DFT results

With PET-OMAD-S (machine-learned potential), we obtain for In4BSb5 [Imm2, orthorhombic] a mean atomic volume of 30.5 Å3/atom.
Calculations on Y4ScAl5 [P4/mmm, tetragonal] with AM05 yield a DOS near E_F (about ±0.2 eV) of 0.408 states/eV per atom.
With rVV10, we obtain for TaNb3Se8 [R3m, rhombohedral] a mean atomic volume of 22.9 Å3/atom.
Calculations on Mg2Ni4AsP3 [Amm2, orthorhombic] with GGA-PBEsol yield a theoretical energy gap of 0.00 eV.
With HSE, we obtain for Ca2PtZn [Amm2, orthorhombic] an E_f of -0.66 eV atom⁻¹.
With HSE, we obtain for CdSn3Te4 [P4/mmm] a lowest zone-centre optic mode frequency (negative when imaginary) of -28.37 1/cm.
With r²SCAN, we obtain for Ti3Nb3Si4 [Amm2, orthorhombic] an electrical resistivity at 300 K of 27.8 μΩ-cm.
Calculations on MoCo8 [I4/mmm, tetragonal] with GGA-PBEsol yield a net magnetization of 1.00 μ_B/atom.
Calculations on Mg2PN3 [Cmc21] with DFT-LDA yield an E_f of -1.24 eV atom⁻¹.
With DFT-LDA, we obtain for AuSnBi [F-43m, cubic] a B_0 of 82 GPa.
Calculations on BaMgC2O6 [R-3, rhombohedral] (using the SrMgC2O6 cell parameters) with r²SCAN yield a theoretical direct gap E_g,dir of 4.929 eV.
Calculations on YScIn2N4 [P4mm, tetragonal] ((001) biaxial strain, ε = +2%) with HISS yield a mean atomic volume of 12.9 Å3/atom.
With r²SCAN, we obtain for FeNbO4 [Pnc2, orthorhombic] (remark: not the ground state) a lowest zone-centre optic mode frequency (negative when imaginary) of 124.4 1/cm.
Calculations on Pb6CdSe7 [I4/mmm] (-1% biaxial strain in the (110) plane) with GFN1-xTB (tight binding) yield an energy relative to the unstrained structure of 3.692 meV atom⁻¹ and an avg. in-plane stress (+ = tension) of -2.373 GPa.
With GGA-PBEsol, we obtain for CsAuC2 [P42/mmc, tetragonal] an average electronic part of the relative permittivity of 3.958, an orientationally averaged refractive index in the long-wavelength limit of 1.989 and a double refraction (n_e − n_o) of -0.442.
With DFT-LDA, we obtain for YIrH6 [R-3m, rhombohedral] a mean atomic volume of 7.8 Å3/atom.
Calculations on CsLuS2O8 [P-3m1, trigonal] with r2SCAN+D3(BJ)-ATM yield a CBM effective mass of 0.70 m_e.
Calculations on CsYTe2 [R3m, rhombohedral] with revTPSS (remark: doubtful: it includes the strain energy of another functional's geometry) yield an E_f of -1.48 eV atom⁻¹.
With PET-MAD-S 1.6 (machine-learned potential), we obtain for GaAl6BN8 [F-43m, cubic] (1.5 GPa) an average lattice thermal conductivity at 300 K of 43.12 W/m·K and an average lattice thermal conductivity of the isotopically pure crystal at 300 K of 44.25 W/m·K.
Calculations on Sr2AgZn [Amm2] with r²SCAN yield an E_f of -0.24 eV atom⁻¹.
Calculations on TlIn4Cl2Br3 [C2/m, monoclinic] with GGA-PBEsol yield a B_0 of 21 GPa.
Calculations on VFe2Cu [I-4m2, tetragonal] with r²SCAN (remark: doubtful) yield a lowest zone-centre optic mode frequency (negative when imaginary) of 185.7 1/cm.
Calculations on TiSiO4 [Cmmm, orthorhombic] with r²SCAN (remark: without LO-TO splitting) yield a maximum zone-center phonon frequency (no LO-TO splitting) of 874 1/cm.
Calculations on MnPt3O6 [Cmmm] with r2SCAN+rVV10 (remark: not the ground state) yield an E_f of -0.98 eV atom⁻¹.
With GGA-PBEsol, we obtain for GaB3P2Sb2 [Cmm2, orthorhombic] a theoretical energy gap of 0.00 eV.
Calculations on Li2AgAuTiS4 [I222, orthorhombic] with mBJ yield a theoretical energy gap of 1.68 eV.
With GGA-PBEsol, we obtain for LiRhPdZn [F-43m, cubic] a lowest zone-centre optic mode frequency (negative when imaginary) of 159.5 1/cm.
Calculations on C15 TiCr2 (+1% strain applied along the [111] axis) with r²SCAN (remark: without LO-TO splitting) yield a maximum zone-center phonon frequency (no LO-TO splitting) of 408 1/cm.
With r2SCAN+D3(BJ), we obtain for YSi2TaSe8 [I-4m2] a lowest zone-centre optic mode frequency (negative when imaginary) of -51.02 1/cm.
Calculations on ScAlNAs [R3m, rhombohedral] with HISS (remark: doubtful) yield a theoretical direct gap E_g,dir of 0.241 eV.
Experiment gives Ti3Pt (Pm-3n) at ambient pressure a volume of 15.91 Å³/atom (diffraction). With r²SCAN, we obtain for A15 Ti3Pt (3 GPa) a mean atomic volume of 15.6 Å3/atom.
With r2SCAN+rVV10+SOC, we obtain for CaTlI3 [P21/m, monoclinic] an E_f of -1.57 eV atom⁻¹.